Computed values

Formula  Space group  Case  measured  Functional  Calculated band gap in LDA [eV]
molybdenum cobalt boride (MoCoB)  Pnma  compare: mixture  -  LDA  0.00
intermetallic Ca3Ag5  P-62m  compare: mixture  -  LDA  0.00
hexagonal Pd2Ge  P-62m  compare: elements  -  LDA  0.00
ruthenium vanadium telluride (RuVTe3)  P21/m  compare: mixture  -  LDA  0.00
intermetallic LaSn2  Cmmm  compare: mixture  -  LDA  0.00
ScGe2  Cmcm  compare: mixture  band gap = 0 eV (a metal, no gap)  LDA  0.00
lithium palladium hydride (Li2Pd2H)  P4/mmm  compare: elements  -  LDA  0.00
zirconium niobium carbide (ZrNbC2)  R-3m  compare: elements  -  LDA  0.00
Zr3SiO8  I-42m  compare: elements  -  LDA  4.01
rock-salt ScS  -  compare: structure  band gap = 0 eV (a metal, no gap)  LDA  0.00